Computed values

## β-Si3N4 (0001) surface [P6_3/m, no. 176], thickness t = 4.4 Å
PBE0@PBE results
calculated smallest direct gap: 3.573 eV
observed: bulk Si3N4 (cubic spinel, Fd-3m): band gap 4.8 eV (powder, soft X-ray absorption and emission spectroscopy)

## In2Ga4Se3S3 [Cm], sheet, 1 layer
r2SCAN+D3(BJ) results
heat of formation: -0.67 eV per atom

## rock-salt ScAs [Fm-3m, no. 225], neutral scandium vacancy (V_Sc), 32-atom supercell, As-rich conditions
PBEsol results
E_f: 2.59 eV

## CrZr4N5 (010) surface [Immm, no. 71], thickness t = 9.0 Å
PET-OMat-S (machine-learned potential) results
specific surface energy: 0.99 J/m²

## dyscrasite (Ag3Sb) [Pmm2, no. 25], substitutional zinc on the silver site (Zn_Ag) (site 3 of 3), 1 out of 24
LDA results
remark: doubtful: the k-mesh, or the interpolation on it, may be too coarse
a: 3.220 Å
cell parameter along the b axis: 4.565 Å
c lattice constant: 4.971 Å

## BiSr4Sb [I4mm, no. 107]
LDA results
V/N: 35.6 Å³ per atom

## GaCa4LiAs4 (010) surface [Cm, no. 8], thickness t = 4.2 Å
HSE06@PBE results
conduction band minimum below the vacuum level: 3.20 eV

## Rb3CsH4 [Pm-3m, no. 221]
HSE06@PBE results
calculated band gap: 3.37 eV

## MnCoP2 [Pmn2_1, no. 31]
PBEsol results
V/N: 11.0 Å³ per atom

## Pd3TaTi2Ge3 [Amm2, no. 38]
SevenNet-0 (machine-learned potential) results
heat of formation: -0.63 eV per atom

## CoNiSi4 [P4/mmm], Ag substituting for Ni, 1 in 4
RPBE results
remark: doubtful: it includes the strain energy of another functional's geometry
substitution energy: 3.22 eV

## TiZrPb2O6 [P4mm, no. 99], substitutional chlorine on the oxygen site (Cl_O) (next to 1 Zr), 1 out of 18
PBEsol results
remark: doubtful
net spin magnetisation per cell: 0.222 μ_B
largest on-site spin moment: 0.058 μ_B

## Li2NaS3 [Amm2, no. 38]
PBE results
remark: doubtful: it includes the strain energy of another functional's geometry
energy relative to the composition-weighted average of NaS and LiS in their P-62m forms: 36.57 meV per atom

## Cu2AgNi (100) surface [I-4m2, no. 119], thickness t = 7.4 Å
r2SCAN+rVV10 results
remark: doubtful: it includes the strain energy of another functional's geometry
specific surface energy: 1.84 J/m²

## Ta2O5 [Cmmm, no. 65]
r²SCAN results
heat of formation: -3.07 eV per atom
observed: Ta2O5 (phase not stated): formation enthalpy -488.8 kcal/mol (298 K, combustion calorimetry)

## ScBe5 [P6/mmm, no. 191], neutral interstitial nitrogen atom (N_i), 36 atoms per supercell
r²SCAN results
density of states within about 0.4 eV of the Fermi energy: 0.223 states/eV per atom